First-principles data

Formula, Symmetry, System, expt., Functional, Remark, Theoretical minimum direct band gap [eV]
ordered Al₀.₁₂₅In₀.₁₂₅Ga₀.₇₅As, I-42m, +0.5% [100] uniaxial strain, -, HSE06@PBE, -, 1.420
ordered Si₀.₅Ge₀.₅, Pm, "biaxial ε∥ = +1%, (001) plane", -, GFN1-xTB (tight binding), doubtful: the gap is so narrow that the bands may be crossed or inverted, 0.114
GeZr₂O₆, C2, +1.5% [001] uniaxial strain, -, mBJ, -, 6.061
ZnSnO₂, Pmm2, at a pressure of 2 GPa, -, LDA, -, 1.409
Cd₂ZnSeTe₂, P3m1, "biaxial ε∥ = +0.75%, (0001) plane", -, PBE, -, 0.409
InGaAlP₃, Cm, "biaxial ε∥ = -1.6%, (100) plane", -, PBEsol, -, 1.388
TaNbO5, Pmn21, -, -, HSE06@PBE, -, 4.799
GaAlO₃, R-3, -, "GaAlO3 (alloy, R-3c): band gap = 6.45 eV (film, XPS energy-loss onset)", PBE0@PBE, -, 6.277